Simulation summary

Cr₂V₂O₇ (space group No. 2) by r²SCAN+U => V/N 9.9 Å3/atom
RbBF₄ (space group No. 216) by DFT-PBE => V/N 36.5 Å3/atom; vs measured: RbBF4 (Pnma): volume 15.61 Å³/atom (diffraction)
CsNaMn₄P₄ (space group No. 123) by DFT (r2SCAN) => V/N 20.5 Å3/atom
alpha-GeTe by DFT (LDA) => V/N 25.6 Å3/atom; vs measured: GeTe (Fm-3m): volume 27.16 Å³/atom (diffraction)
TlScS₂ (space group No. 194) by r²SCAN+rVV10 => V/N 22.8 Å3/atom
Cs3CoNbO5 (space group P21/m) by r²SCAN+U => V/N 24.6 Å3/atom
Ag3Au2In5Se10 (space group Cm) by r²SCAN+rVV10 => V/N 27.1 Å3/atom
CsBaGa₂Sn₂ (space group No. 194) by DFT (r2SCAN) => V/N 35.0 Å3/atom